MgZn3STe3 (R3m) | HSE06 hybrid DFT | calculated direct gap Eg,dir 1.588 eV
tetragonal bismuth oxybromide (P4/nmm), biaxially strained by -3% in the (001) plane | mTASK | energy at which optical absorption first reaches 10 per micrometre 5.077 eV | reflectance at 589 nm 14.88 % | refractive index at a wavelength of 589 nm 2.256 | extinction coefficient k at 589 nm 0.000 | refractive index at a wavelength of 193 nm 3.003 | extinction coefficient k at 193 nm 1.598 [observed: BiOBr (layered BiOBr, P4/nmm): refractive index = 2.2 (nanostructure, at 1550 nm, in the basal plane, spectral ellipsometry)]
wurtzite aluminum nitride (P63mc), +2.25% shear deformation between [11-20] and [1-100] | WC | directional harmonic mean hole mass ⟨1/mh*⟩⁻¹ 0.704 m_e
NbCo6Ag5 (Cmmm) | r2SCAN meta-GGA (remark: doubtful) | incompressibility 129 GPa